Compound; Symmetry; System; lab value; Theory; Remark; net magnetic moment μ [μ_B/atom]
TaTiO₄; Cmmm; -; -; r²SCAN+rVV10; -; 0.14
Tl2KVF6; Fm-3m; -; -; PBEsol; -; 0.20
HfVO4; Cmmm; -; -; SCAN; -; 0.17
Tl₅CrF₉; Pmc2₁; -; -; r²SCAN; -; 0.13
L21 Ru₂FeSn; -; +2.4% biaxial strain in the (001) plane; unstrained Ru2FeSn (Heusler, Fm-3m): saturation moment per atom = 0.825 μB (77 K, in a field of 7 kOe); LAK; -; 1.14
RuCoNi₂; R3m; on the lattice of FeCoNi2; -; PBEsol; -; 0.46
CeSi; Pnma; -1% uniaxial strain along [010]; unstrained CeSi (orthorhombic FeB-type, Pnma): saturation moment per atom = 0.875 μB (single crystal); PBE; -; 0.41
CdMnBi2; P4/nmm; -; -; PBEsol; not the ground state; 0.87
FePt3Ni2; P2/m; -; -; PBEsol; -; 0.86
FeCoMnNi; Pmmm; -1% uniaxial strain along [100]; unstrained FeCoMnNi (fcc, Fm-3m): saturation moment per atom = 0.19 μB (as-cast, not at 0 K); LDA; -; 0.95
MnGeO3; R3; on the lattice of MnSnO3; -; PBEsol; -; 0.00
Fe₃Co₆GeSi₂; P3̄m1; -; -; AM05; -; 1.31
Ni₅Au₂; C2/m; -2% biaxial strain in the (001) plane; -; PBE; -; 0.37
CaMn3V4O12; Cm; -; -; PBE+U; -; 0.95
Fe₃Si; Fm3̄m; -; saturation moment per atom = 1.21 μB (D0_3 (AlFe3 type), 6.5 K); PBEsol; -; 1.24
CoNiCu₂; Pmm2; +1.5% uniaxial strain along [001]; -; r²SCAN; -; 0.58